formula; space group; system; theory; mean atomic volume [A^3/atom]; experimental value
B2 PdAl; Pm-3m, no. 221; under an applied pressure of 10 GPa; rSCAN; 14; -
WPCl; P-6m2, no. 187; -; PBE+D3(BJ); 17; -
MgZn5O6; P3m1; -1.5% biaxial strain in the (10-10) plane; rigid-ion Morse (force field); 12; -
L12 Pd3Fe; Pm-3m, no. 221; -; r²SCAN; 14; -
Sn3ReS4Se4; P3m1, no. 156; under an applied pressure of 4 GPa; PBE+D3(BJ); 20; -
Ga3PAsSb; P3m1, no. 156; -; PBEsol; 24; -
MgLi3; P63/mmc; -; PBE; 20; -
La-Y compound LaY; P-6m2, no. 187; (0001) plane strained biaxially by +3.6%; PBEsol; 34; -
La2LuAlO6 (lanthanum lutetium aluminum oxide); P-6m2, no. 187; -; r²SCAN; 15; -
Lu-Y-Zr-Ta compound LuYZrTa; Pmm2, no. 25; under an applied pressure of 8 GPa; PBEsol; 22; -
indium(II) telluride-I; -; -2.25% strain applied along the [110] axis; PBE; 33; unstrained InTe (Fm-3m): volume = 29.22 Å³/atom (diffraction)
Rh-Co compound RhCo7; C2/m, no. 12; -1% strain applied along the [001] axis; PBEsol; 11; -